Computed values

* monoclinic TiMoAs4 (Cm): DFT (r2SCAN) average volume per atom 17.3 A^3/atom
* triclinic C22H16N2O8 (P-1): r²SCAN+rVV10 average volume per atom 9.3 A^3/atom; vs measured: volume = 9.88 Å³/atom (293 K, diffraction)
* monoclinic Zr2TiTe6 (C2/m): r²SCAN+rVV10 average volume per atom 29.7 A^3/atom
* Fe3Co4Zn (P4/mmm): DFT (r2SCAN) average volume per atom 11.3 A^3/atom